hexagonal graphite (C), ε_biax = +2% in the (0001) plane
functional: GFN1-xTB (tight binding)
strain energy E_s: 30.22 meV per atom
mean in-plane stress σ_∥ (positive = tensile): 27.16 GPa

In₃Ga₂AlSb₆ (P3m1, trigonal), P3m1 ordered phase, 25% dissimilar pairs
functional: DFT-PBEsol
formation energy per atom: -0.1 eV atom⁻¹

Ca₃GdAl₈ (R3m, rhombohedral)
functional: PBE+U
maximum site-projected spin moment: 6.980 Bohr magnetons

In₄Al₂P₃Sb₃ (Cm, monoclinic), +2.4% uniaxial deformation along [100]
functional: DFT-PBE
strain energy E_s: 3.377 meV per atom
uniaxial normal stress (compression negative): 1.580 GPa

ZnSe (P4/nmm, tetragonal)
functional: PBE+D4
V/N: 22 Å3/atom
observed: ZnSe (F-43m): volume 22.55 Å³/atom (diffraction)

Ge₂N₂O (Cc, monoclinic), +1% uniaxial deformation along [010]
functional: HSE03
calculated lowest direct band-gap energy E_dir: 3.919 eV

α-PbO2-type TiO₂, +0.8% uniaxial deformation along [001]
functional: hybrid DFT (HSE06)
calculated VBM–CBM gap: 4.1 eV
observed: TiO2 (Pbcn): optical gap 3.18 eV (nanostructure, roughly, taken as an indirect gap, at an unstated temperature, by EELS and diffuse reflectance, on a nanocrystalline powder)

Ge4C (C2/m)
functional: DFT-PBEsol
V/N: 18 Å3/atom

Na2SrSiS4 (P-42c)
functional: PET-MAD-S 1.6 (machine-learned potential)
maximum zone-centre vibrational frequency of the computational cell: 525.1 cm-1
E − E(I4̄2m ordering): 109.6 meV per atom

CuFeF₄ (Cmmm, orthorhombic)
functional: DFT-PBEsol
maximum site-projected spin moment: 3.630 Bohr magnetons

Si₃GeN₄SeO (P1, triclinic), P1 ordered phase, 54% dissimilar pairs
functional: MACE-MPA-0 (machine-learned potential)
V/N: 14 Å3/atom

Ti3CN (R-3)
functional: PET-OMat-S (machine-learned potential)
formation energy per atom: -1.1 eV atom⁻¹

ordered Ga₀.₃₇₅Al₀.₆₂₅N (P3m1, trigonal), P3m1 ordered phase, 25% dissimilar pairs
functional: DFT-PBE
remark: doubtful: it includes the strain energy of another functional's geometry
formation energy per atom: -1.2 eV atom⁻¹

ordered In₀.₄Ga₀.₂Al₀.₄P (R3m, rhombohedral)
functional: DFT-PBEsol
formation energy per atom: -0.4 eV atom⁻¹

AlNbO₄ (I4̄m2, tetragonal)
functional: SevenNet-l3i5 (machine-learned potential)
bulk modulus: 170 GPa

Ca2MgPdCu (Imm2)
functional: PET-OMat-S (machine-learned potential)
V/N: 23 Å3/atom